Computed values

r2SCAN meta-GGA gives Rb₂TeBr₄I₂ [#87] a volume of 39.1 Å³ per atom.
GGA-PBEsol predicts that Ag₂KSb [#225] has a formation energy of 0.04 eV per atom.
rVV10 gives TaSn₂Se₄Te₂ [#12] (remark: without LO-TO splitting) a highest zone-center phonon of 192 cm⁻¹.
GGA-PBEsol gives TaScSr₂O₆ [#123] (on the lattice of Ba2ScTaO6) a calculated band gap of 2.94 eV.
GGA-PBEsol gives Zn4SSe2Te [R3m] a calculated smallest direct gap of 0.336 eV.
r²SCAN+D4 gives K₄H₂ClBr [#10] (-3% biaxial strain in the (001) plane) a volume of 27.1 Å³ per atom.
HSE06 hybrid DFT predicts that CuNiSb₂ [#164] (+2% biaxial strain in the (11-20) plane) has a density of states within about 0.2 eV of the Fermi level of 0.279 states/eV per atom, a mean Fermi velocity of 9.283 10⁵ m/s, an energy relative to the unstrained cell of 6.407 meV/atom and a mean in-plane stress, positive in tension of 2.656 GPa.
GGA-PBEsol gives ScTiZn [P4/nmm] a lowest optical phonon at the zone centre (negative if imaginary) of 106.3 cm⁻¹, a resistivity from phonons at 300 K (in the basal plane) of 50.98 μΩ cm, a resistivity from phonons at 300 K (along c) of 116.7 μΩ cm, an electron-phonon coupling constant λ of 0.424 and an electrons' mean free path at 300 K of 2.782 nm.
GGA-PBEsol gives Ta₂CN [#156] (-2% biaxial strain in the (0001) plane) a volume of 13.0 Å³ per atom.
r2SCAN meta-GGA gives ordered In₀.₈Al₀.₂P₀.₈As₀.₂ [#44] a formation energy of -0.43 eV per atom.
Hartree-Fock gives ordered In₀.₈Al₀.₂P [#119] a calculated smallest direct gap of 7.553 eV. Experiment gives In0.8Al0.2P (P63mc) a band gap of 1.8 eV (nanostructure, 300 K, broad cathodoluminescence peak assigned to the shell).
PET-OMat-S (machine-learned potential) gives InAu₃Sc₄ [#166] (at 4.5 GPa) (remark: without LO-TO splitting) a highest zone-center phonon of 224 cm⁻¹.
WC gives Mn₃Mo₂Si [#166] (on the lattice of Nb2Mn3Si) a density of states within about 0.2 eV of the Fermi level of 0.951 states/eV per atom, a spin polarisation near the Fermi level of 45.82 % and a largest spin moment on one atom of 1.613 μB.
r2SCAN meta-GGA predicts that TaMo₂W [#123] has an elastic constant C13 of 166.3 GPa, an elastic constant C33 of 468.4 GPa, an elastic constant C44 of 103.8 GPa, a Poisson's ratio (Hill average) of 0.305, a longitudinal speed of sound in a polycrystal of 5.497 km/s and a transverse speed of sound in a polycrystal of 2.913 km/s.
Tersoff (force field) predicts that gallium mononitride (remark: without LO-TO splitting) has a highest zone-center phonon of 788 cm⁻¹. In the lab, it shows a highest zone-centre phonon of 692 cm⁻¹ (300 K, inelastic x-ray scattering).
rVV10 gives 2H-tungsten(IV) selenide (+4.5% shear strain between [1-100] and [11-20]) a calculated band gap of 0.91 eV. When unstrained WSe2 (P63/mmc) is measured, the band gap is 1.2 eV (indirect).
r2SCAN meta-GGA gives Al₆GaN₃As₄ [#160] a volume of 17.2 Å³ per atom.
SG4 predicts that GeSi₁₀C [#156] (+1.5% biaxial strain in the (11-20) plane) has a volume of 18.8 Å³ per atom.
HSE06+D3 gives AsSeCl [#156] (+3% biaxial strain in the (0001) plane) (remark: without LO-TO splitting) a highest zone-center phonon of 270 cm⁻¹.
PBEsol+DMFT predicts that Cu₃BaO₄ [#65] (+3% uniaxial strain along [001]) has a largest lasting moment of a d shell in the paramagnet of 0.457 μB, a largest instantaneous moment of a d shell of 0.910 μB and a mass enhancement of the quasiparticles of 3.184.
GW (G₀W₀@HSE06) predicts that AlGa3Te6 [P1] has a calculated band gap of 1.22 eV.
RPA@r²SCAN predicts that AuCu2Zn [I-4m2] has a formation energy of -0.16 eV per atom.
PET-OMAD-S (machine-learned potential) gives YRuZn [P-6m2] a formation energy of -0.22 eV per atom.
PET-MAD-S 1.6 (machine-learned potential) gives In₂Ti₂N [#166] (remark: without LO-TO splitting) a highest zone-center phonon of 536 cm⁻¹.